TiGaBr6 (R-3) | SevenNet-0 (machine-learned potential) | volume per atom 29.1 Å³/atom
Co2Sn3Pb (Fmm2) | r2SCAN+rVV10 | volume per atom 18.4 Å³/atom
CrRh4CoAl2 (P4/mmm) | PBEsol | volume per atom 13.0 Å³/atom
SmAgAuGa2 (P4/nmm) | SevenNet-0 (machine-learned potential) | volume per atom 20.7 Å³/atom
Zn6SSe4Te (P3m1) | PBEsol | volume per atom 22.8 Å³/atom
Sn4Si7C (Pm), -1% biaxial strain in the (010) plane | r2SCAN | volume per atom 22.1 Å³/atom
LaLuO3 (P3m1) | PBEsol | volume per atom 14.3 Å³/atom
Ta6PdPt (Pm-3), +0.8% uniaxial strain along [111] | r2SCAN | volume per atom 17.3 Å³/atom
Ni3Au3Ga2 (Pmmm) | MACE-MPA-0 (machine-learned potential) | volume per atom 14.4 Å³/atom
rutile-type NiF2 | PBEsol | volume per atom 10.9 Å³/atom; vs expt.: volume = 11.12 Å³/atom (diffraction)
ZrAu2Al (P63/mmc), -1.6% biaxial strain in the (0001) plane | MACE-MPA-0 (machine-learned potential) | volume per atom 18.3 Å³/atom
CeFe2Al3 (P6/mmm) | PBEsol (remark: not the ground state) | volume per atom 15.9 Å³/atom
PtFe15 (Pm-3m), +1% uniaxial strain along [001] | MEAM (force field) | volume per atom 12.0 Å³/atom
Sc2PdAg (Fm-3m) | r2SCAN | volume per atom 18.9 Å³/atom
HfTi2Te6 (P-31c) | rev-vdW-DF2 | volume per atom 27.6 Å³/atom
InGa4P2As3 (Imm2), -2% uniaxial strain along [010] | r2SCAN | volume per atom 22.5 Å³/atom
NiCu3Al (I4mm) | EAM (force field) (remark: doubtful: it relaxed to a cell whose proportions differ from the given one's by over 8%) | volume per atom 12.9 Å³/atom
YZr2Au3 (P4/mmm) | PBEsol | volume per atom 20.4 Å³/atom
Pb3ZnSSe3 (Amm2), at 1 GPa | PET-OMat-S (machine-learned potential) | volume per atom 28.1 Å³/atom
HfPd2In (P4/mmm), +0.8% biaxial strain in the (001) plane | HSEsol+SOC | volume per atom 17.7 Å³/atom
IrSi (Pm-3m) | SevenNet-l3i5 (machine-learned potential) | volume per atom 13.6 Å³/atom; vs expt.: IrSi (Pnma): volume = 13.99 Å³/atom (diffraction)
CoIn3 (P42/mnm), -0.8% biaxial strain in the (100) plane | r2SCAN | volume per atom 20.3 Å³/atom; vs expt.: unstrained CoIn3 (P42/mnm): volume = 20.68 Å³/atom (diffraction)
C12H14Ru (P212121), at 1.5 GPa | rVV10 | volume per atom 7.8 Å³/atom; vs expt.: C12H14Ru (P212121) at ambient pressure: volume = 8.68 Å³/atom (100 K, diffraction)
KAsHf2O6 (Amm2) | PBEsol | volume per atom 13.7 Å³/atom